Calculated properties

Compound  Space group  Functional  Remark  Pugh ratio (K/G)  Longitudinal speed of sound [km/s]  Transverse wave speed cT [km/s]  Mean sound velocity vm [km/s]  T_Debye [K]  Theoretical minimum κL [W m⁻¹ K⁻¹]  measured
Fe5Si3  Cmmm, orthorhombic  r2SCAN  metallic, and in good metals electrons carry most of the heat  1.63  7.94  4.61  5.12  698  2.0  Fe5Si3 (P63/mcm): Debye temperature = 418 K
MnNi2Cu  P4/mmm, tetragonal  r2SCAN  metallic, and in good metals electrons carry most of the heat  2.18  5.72  3.05  3.41  450  1.3  -
Mg2AuAs  Amm2  r2SCAN  metallic, and in good metals electrons carry most of the heat  2.65  4.02  2.02  2.26  251  0.62  -
In7AlSb8  F-43m  r2SCAN+rVV10  -  2.02  3.77  2.06  2.30  211  0.42  -
LaScIr4  F-43m  r2SCAN  metallic, and in good metals electrons carry most of the heat  3.34  4.41  2.04  2.30  262  0.69  -
La2MnPt3Ga4  P-4m2  r2SCAN  metallic, and in good metals electrons carry most of the heat  3.74  3.89  1.73  1.95  215  0.56  -
Y2RuRhAl  Imm2  r2SCAN  metallic, and in good metals electrons carry most of the heat  3.03  4.93  2.36  2.65  291  0.73  -
AgZn6Al  P4/mmm, tetragonal  r2SCAN  metallic, and in good metals electrons carry most of the heat  3.32  4.18  1.94  2.18  264  0.74  -
Y2Cu3AgAl4  P-4m2, tetragonal  r2SCAN  metallic, and in good metals electrons carry most of the heat  2.23  5.36  2.84  3.17  362  0.90  -
Ba4FeRuO8  Cmmm, orthorhombic  r2SCAN+U  -  2.09  5.25  2.84  3.17  378  0.98  -
HfTaN3  Pnma, orthorhombic  r2SCAN  -  2.14  5.96  3.20  3.57  485  1.4  -
Pd2AuBi  Fm-3m, cubic  r2SCAN  metallic, and in good metals electrons carry most of the heat  5.99  3.39  1.25  1.42  161  0.47  -
YSc3Rh4  R-3m  r2SCAN  metallic, and in good metals electrons carry most of the heat  2.74  5.23  2.59  2.91  334  0.86  -
Ba2HfSe2S2  I4/mmm, tetragonal  r2SCAN+rVV10  -  1.88  4.27  2.38  2.65  259  0.54  -
PtCu12Au3  P4/mmm, tetragonal  r2SCAN  metallic, and in good metals electrons carry most of the heat  2.83  4.46  2.18  2.45  311  0.89  -
BaCu2O2  I41/amd, tetragonal  r2SCAN  -  3.36  4.22  1.95  2.19  257  0.70  -
Ba2Pr2Co4O11  P2/m, monoclinic  r2SCAN+U  metallic, and in good metals electrons carry most of the heat  1.88  6.03  3.37  3.75  479  1.3  -
YTi2Al20  Fd-3m, cubic  r2SCAN  metallic, and in good metals electrons carry most of the heat  1.50  7.58  4.50  4.99  580  1.4  -
RbInS2  C2/c, monoclinic  r2SCAN+rVV10  -  2.56  3.47  1.76  1.97  190  0.41  -
zavaritskite (BiOF)  -  r2SCAN  -  3.09  3.94  1.87  2.11  257  0.72  -
La3Ag2Au  Cmmm, orthorhombic  r2SCAN  metallic, and in good metals electrons carry most of the heat  3.51  3.16  1.44  1.62  160  0.37  -
matlockite-type BiOI  -  r2SCAN+rVV10  -  1.63  2.89  1.68  1.86  191  0.41  Debye temperature = 146 K (single crystal, calorimetric, relaxation calorimetry)
Zr5NbC5  C2/m, monoclinic  r2SCAN  metallic, and in good metals electrons carry most of the heat  1.46  7.84  4.69  5.19  644  1.7  -
U3O8  Cmmm, orthorhombic  r2SCAN+U  -  2.80  5.69  2.80  3.14  376  1.0  -